Computed values

| compound | space group | system | theory | remark | result | experiment |
|---|---|---|---|---|---|---|
| AlBi₂ScO₆ | R3 | - | PBE | - | lattice constant a 5.606 Å; lattice constant c 14.08 Å; density 7.613 g/cm³; mean distance to the nearest neighbour 2.034 Å; shortest distance from O to its first shell of neighbours 1.917 Å; longest distance from O to its first shell of neighbours 2.043 Å | - |
| TaCs₂PAs | Immm | - | PBEsol | doubtful: it relaxed to a cell whose proportions differ from the given one's by over 8% | formation energy 0.00 eV per atom | - |
| SC16 gallium arsenide | - | - | r²SCAN | - | volume 21.1 Å³ per atom | GaAs (F-43m): volume = 22.59 Å³/atom (diffraction) |
| Fe₃Si₃P | Pnma | - | PBE | - | volume 12.1 Å³ per atom | - |
| NiPt₃Ge₂Si₂ | Pm | - | PBEsol | - | formation energy -0.58 eV per atom | - |
| strontium nickel tungstate | P4/mcc | - | PBEsol | not the ground state | density 7.122 g/cm³; mean distance to the nearest neighbour 2.065 Å; lattice constant a 5.468 Å; lattice constant c 8.013 Å | Sr2NiWO6 (tetragonal double perovskite, I4/m): density = 6.97 g/cm³ (powder, nanostructure, 292 K, X-ray density, nanocrystalline, 49 nm crystallites, XRD Rietveld refinement) |
| Ga₂PI | P3m1 | - | LDA | - | volume 28.6 Å³ per atom | - |
| antimony telluride | R3̄m | under biaxial strain of +1% in the (0001) plane | PBE+D3(BJ) | - | lowest optical phonon at the zone centre (negative if imaginary) 52.19 cm⁻¹ | - |
| CdZnSeTe | Pmm2 | under uniaxial strain of +2% in the [010] direction | PET-OMat-S (machine-learned potential) | - | energy relative to the unstrained cell 1.920 meV/atom; uniaxial stress, positive in tension 1.025 GPa | - |
| HgCdSTe | P2 | under biaxial strain of -1.5% in the (100) plane | PBE | - | volume 27.8 Å³ per atom | - |
| W₄Ta | C2/m | +2.4% biaxial strain in (001), no Poisson relaxation | PBEsol | - | density of states within about 0.2 eV of the Fermi level 0.388 states/eV per atom; energy relative to the unstrained cell 36.80 meV/atom; mean in-plane stress, positive in tension 14.58 GPa | - |
| C15 ScAl2 | Fd-3m | +4.5% biaxial strain in the (001) plane | PBEsol | - | density of states within about 0.2 eV of the Fermi level 0.635 states/eV per atom; energy relative to the unstrained cell 44.24 meV/atom; mean in-plane stress, positive in tension 8.026 GPa | - |